| Crystal | Symmetry | Case | Method | Remark | Result | observed |
|---|---|---|---|---|---|---|
| AlN | F-43m | - | r2SCAN+D3(BJ) | - | cell volume per atom 10 Å³ per atom | AlN (P63mc): volume 10.43 Å³/atom (diffraction) |
| trigonal TiSnS₃Se | No. 156 | -3% biaxial strain in the (0001) plane | LDA | - | cell volume per atom 20 Å³ per atom | - |
| orthorhombic ordered W₀.₅Mo₀.₅ | No. 65 | - | PBE | - | softest optical mode frequency at q = 0 (negative if unstable) 137.8 1/cm | - |
| orthorhombic KNiVF₆ | No. 74 | - | r2SCAN | - | largest atomic spin magnetic moment 1.840 μB | - |
| tetragonal CaFe₂PbO₆ | No. 123 | - | PET-OMat-S (machine-learned potential) | - | c44 81.00 GPa; polycrystalline Poisson's ratio ν (Hill average) 0.259; longitudinal sound speed in the polycrystalline material 6.018 km s⁻¹; transverse wave speed c_T in a polycrystalline solid 3.434 km s⁻¹; θ_D from elastic constants 500.6 K | - |
| TaNbC2 | R-3m | - | PBEsol | doubtful: it includes the strain energy of another functional's geometry | total-energy difference E − E(ordered P3m1) -1.685 meV/atom | - |
| Ti5AlI2 | I4/mmm | -1% uniaxial strain along [001] | PBE+D3(BJ) | - | E_strained − E_unstrained 0.482 meV/atom; uniaxial stress (+ tensile, − compressive) -0.490 GPa | - |
| Co3Cu | Cmmm | - | EAM (force field) | - | softest optical mode frequency at q = 0 (negative if unstable) 124.1 1/cm | - |
| tetragonal CeLaSb₂Te₂ | No. 99 | -1% uniaxial strain along [100] | PBEsol | - | cell volume per atom 29 Å³ per atom | - |
| PbCdSSe | R3m | -2% uniaxial strain along [0001] | revTPSS | - | E_strained − E_unstrained 1.515 meV/atom; uniaxial stress (+ tensile, − compressive) -0.979 GPa | - |
| hcp cobalt metal | - | - | PBEsol | - | B_0 244 GPa | bulk modulus 189.8 GPa (hexagonal, single crystal, 298 K, adiabatic, from single-crystal elastic constants, Voigt average) |
| cubic titanium orthosilicate | No. 216 | - | SevenNet-l3i5 (machine-learned potential) | - | softest optical mode frequency at q = 0 (negative if unstable) 30.25 1/cm | - |
| hexagonal HfRhGe | No. 189 | +0.75% biaxial strain in the (0001) plane | PBEsol | - | average DOS within approximately ±0.2 eV of the Fermi level 0.706 states/eV per atom; E_strained − E_unstrained 1.037 meV/atom; mean in-plane stress σ_∥ (positive = tensile) 1.647 GPa | - |
| monoclinic ordered Sc₀.₄In₀.₂Al₀.₄N | No. 12 | -0.5% biaxial strain in the (010) plane | PBEsol | - | electron effective mass m* 0.56 m_e | - |
| rhombohedral TaSi₄C₅ | No. 160 | - | PBE | - | average DOS within approximately ±0.2 eV of the Fermi level 0.240 states/eV per atom | - |
| monoclinic ordered Sn₀.₄Si₀.₆ | No. 8 | +1% biaxial strain in the (001) plane | PET-OMat-S (machine-learned potential) | - | cell volume per atom 26 Å³ per atom | - |
| GaAlN2 | R3m | at 3 GPa | PBEsol | - | cell volume per atom 11 Å³ per atom | - |
| trigonal GeSi₂ | No. 156 | - | r2SCAN | - | cell volume per atom 21 Å³ per atom | - |
| tetragonal Ru₂IrCuAl₂ | No. 123 | - | PBE | - | cell volume per atom 13 Å³ per atom | - |
| SiGe | Pmma | -0.8% uniaxial strain along [001] | Tersoff (force field) | - | E_strained − E_unstrained 0.444 meV/atom; uniaxial stress (+ tensile, − compressive) -0.834 GPa | - |
| LaPbAlTiO6 | P42/mmc | - | r2SCAN | - | lattice constant a 5.445 Å; cell length c 7.788 Å; mass density 7.436 g/cm³; mean distance to the closest neighbouring atom 2.081 Å; d_min(Ti–first shell) 1.944 Å; d_max from Ti to its first coordination shell 1.947 Å | - |
| Nb2VN3 | P-6m2 | +2.4% biaxial strain in the (0001) plane | rSCAN | - | average DOS within approximately ±0.4 eV of the Fermi level 0.199 states/eV per atom | - |
| tetragonal ordered Ga₀.₈Al₀.₂N | No. 119 | - | PBE | - | softest optical mode frequency at q = 0 (negative if unstable) 126.8 1/cm; mean clamped-ion dielectric constant 5.749; isotropically averaged refractive index n(λ → ∞) 2.398 | Ga0.8Al0.2N (alloy, P63mc): electronic permittivity 4.65 (film, along c, infrared reflectance fit) |
| monoclinic KNaTiO₃ | No. 15 | +3% uniaxial strain along [010] | PBEsol | doubtful | directional harmonic mean hole mass ⟨1/m_h*⟩⁻¹ 2.342 m_e | - |